ZnSiN2 [R3m], -1.6% biaxial strain in the (0001) plane
functional: PET-MAD-S 1.6 (machine-learned potential)
strain energy per atom: 7.081 meV/atom
average of the two in-plane principal stresses (tension taken as positive): -7.004 GPa

In₄YN₅ [I4/m]
functional: DFT (PBE)
lowest zone-center optical phonon frequency (negative if imaginary): 127.4 cm^-1

PbSi3C2Ge2 [P3m1]
functional: r2SCAN+rVV10
mean atomic volume: 16 A^3/atom

Cu₂CoTi [P4mm]
functional: DFT (PBEsol)
mean Fermi speed: 2.632 10⁵ m/s
direction-averaged ω_p: 3.529 eV
ω_p (basal plane): 4.051 eV
c-axis unscreened plasma energy: 2.130 eV
ρ_0λ averaged over transport directions: 14.81 10⁻¹⁶ Ω m²
basal-plane ρλ: 11.20 10⁻¹⁶ Ω m²

PbCo₄Fe₂Si [R-3m], (0001) biaxial strain, ε = +1%
functional: DFT (PBE)
computed band gap E_g: 0.0 eV

Ge₂COS [Cc], (001) in-plane biaxial strain of +1.5%, no out-of-plane cell relaxation
functional: DFT (PBE)
effective mass of electrons: 0.37 m₀

cubic ZrN
functional: MS2
mean atomic volume: 12 A^3/atom
measured: volume 11.99 Å³/atom (diffraction)

Ba₂OTe [P3m1]
functional: GLLB-SC
remark: doubtful
hole conductivity effective mass (directional harmonic mean): 1.554 m₀

ordered Ga₀.₅Al₀.₅N [P3m1], P3m1-ordered, unlike-pair fraction 25%
functional: SevenNet-0 (machine-learned potential)
mean atomic volume: 11 A^3/atom

AuPdTi₂ [Pmm2], -0.75% [001] uniaxial strain
functional: PET-MAD-S 1.6 (machine-learned potential)
mean atomic volume: 16 A^3/atom

MoW₂O₉ [Cmmm]
functional: DFT (PBEsol)
Voigt–Reuss–Hill shear modulus: 113.1 GPa
VRH-averaged elastic modulus E: 280.6 GPa
Poisson's ratio (Voigt–Reuss–Hill average): 0.241
longitudinal acoustic velocity (polycrystalline average): 7.690 km/s
polycrystalline transverse sound velocity: 4.494 km/s

RhRu₃ [P-6m2]
functional: r2SCAN meta-GGA
computed band gap E_g: 0.0 eV

L10 GaTi
functional: PET-OMAD-S (machine-learned potential)
remark: without LO-TO splitting
highest-frequency Γ mode without LO–TO splitting: 262 cm^-1

Tl [Fm-3m]
functional: PBE+D3(BJ)
computed band gap E_g: 0.0 eV
measured: Tl (P63/mmc): band gap 0 eV (a metal, no gap)

AlIn₅P₂As₄ [Cm]
functional: DFT (PBE)
computed band gap E_g: 0.0 eV

MoB₂ [P6₃/mmc]
functional: MACE-MPA-0 (machine-learned potential)
mean atomic volume: 9 A^3/atom
measured: MoB2 (P6/mmm): volume 8.27 Å³/atom (diffraction)

Re2S3Se [P3m1]
functional: rVV10
DOS at E_F: 0.970 states/eV per atom

InBN2 [R3m], at 2.5 GPa
functional: r2SCAN meta-GGA
computed band gap E_g: 1.2 eV

ZrGePbO6 [P2]
functional: DFT (PBE)
mean atomic volume: 23 A^3/atom

VMo₃S₂Te₆ [Pmm2], (010) biaxial strain, ε = +3%
functional: DFT-LDA
electronic DOS in a window of about ±0.4 eV centered on the Fermi energy: 0.410 states/eV per atom
strain energy per atom: 19.89 meV/atom
average of the two in-plane principal stresses (tension taken as positive): 4.468 GPa

alpha-Ta2C [P-3m1]
functional: r2SCAN meta-GGA
electronic DOS in a window of about ±0.2 eV centered on the Fermi energy: 0.219 states/eV per atom
mean Fermi speed: 5.032 10⁵ m/s

NiBrI [R3m], (0001) biaxial strain, ε = +3%
functional: vdW-DF-C09
computed band gap E_g: 0.4 eV

2H-SiC [P63mc], -2% uniaxial strain along [1-100]
functional: MEAM (force field)
mean atomic volume: 10 A^3/atom
measured: unstrained SiC (P63mc): volume 10.34 Å³/atom (diffraction)

Sn₂CuAu₅ [Pmm2]
functional: DFT (PBE)
density ρ: 13.79 g/cm³
mean nearest-neighbour (NN) spacing: 2.795 Å
cell length a: 4.484 Å
lattice parameter b: 6.182 Å
cell parameter along the c axis: 5.584 Å
⟨d_NN⟩ (Au site, 12-fold coordination): 3.028 Å

Zr3AlC2 MAX phase [P63/mmc]
functional: PET-OMat-S (machine-learned potential)
mean atomic volume: 16 A^3/atom

Sn₃Au₃Si [Cm]
functional: PET-OMat-S (machine-learned potential)
remark: without LO-TO splitting
highest-frequency Γ mode without LO–TO splitting: 245 cm^-1

ordered Cd₀.₇₅Zn₀.₂₅Te [Cm]
functional: HSE06@PBE
computed E_g^dir: 1.445 eV

Hf4Se7Te [Pm]
functional: PBE+D3(BJ)
mean atomic volume: 25 A^3/atom

BiAuCs₂Br₆ [P4/mmm]
functional: WC
remark: doubtful
electronic DOS in a window of about ±0.2 eV centered on the Fermi energy: 0.144 states/eV per atom

ordered Ge₀.₂₅Si₀.₇₅O₂ [C2], (001) in-plane biaxial strain of -2.25%, no out-of-plane cell relaxation
functional: DFT (PBE)
effective mass of electrons: 0.61 m₀

NbScO₄ [P-4m2]
functional: MS2
computed band gap E_g: 2.0 eV
measured: NbScO4 (monoclinic wolframite-type, P2/c): band gap 4.8 eV (powder, UV-vis diffuse reflectance)

AlGaO₃ [Pm-3m]
functional: WC
mean atomic volume: 10 A^3/atom